{"compound": "AgGa3AsPSe2", "space_group": "P1, no. 1", "method": "HSE", "calculated VBM–CBM gap [eV]": 1.26}
{"compound": "TaIr2", "space_group": "Fd-3m, no. 227", "system": "same cell size and shape as TaCo2", "method": "HSE", "calculated VBM–CBM gap [eV]": 0.00}
{"compound": "LaYTa2O8", "space_group": "C2", "system": "-1% biaxial strain in the (001) plane", "method": "HSE06@PBE", "calculated VBM–CBM gap [eV]": 5.92}
{"compound": "Mn2Co3Pt2Ni", "space_group": "I-4m2, no. 119", "method": "HSE12", "calculated VBM–CBM gap [eV]": 0.00}
{"compound": "Sr3Ag2Zn2Sb4", "space_group": "P-3m1", "method": "HSEsol", "calculated VBM–CBM gap [eV]": 0.00}
{"compound": "manganese aluminium boride MAB phase", "space_group": "Cmmm, no. 65", "system": "↑↑↓ spin order", "lab value": "Mn2AlB2 (Cmmm): band gap = 0 eV (metallic, no gap)", "method": "LDA", "calculated VBM–CBM gap [eV]": 0.00}
{"compound": "Zr3AlSe", "space_group": "Cmcm, no. 63", "method": "HSEsol", "calculated VBM–CBM gap [eV]": 0.00}
{"compound": "C5H8NO3PS", "space_group": "P21/c, no. 14", "method": "HSE06+D3(BJ)", "calculated VBM–CBM gap [eV]": 3.60}
{"compound": "MnBiO4", "space_group": "I41/amd, no. 141", "system": "↑↓↑↓ spin order", "method": "HSE", "calculated VBM–CBM gap [eV]": 1.60}
{"compound": "Pb3Si3N8", "space_group": "P-6, no. 174", "system": "(0001) in-plane biaxial strain of -1.6%", "method": "PBEsol0", "calculated VBM–CBM gap [eV]": 2.10}
{"compound": "TiNBr", "space_group": "R-3m", "system": "+1.5% biaxial strain in the (0001) plane, other dimensions held", "method": "HSE12", "calculated VBM–CBM gap [eV]": 1.82}
{"compound": "Mg3Pd4Hg2", "space_group": "P-3m1, no. 164", "method": "LAK", "calculated VBM–CBM gap [eV]": 0.00}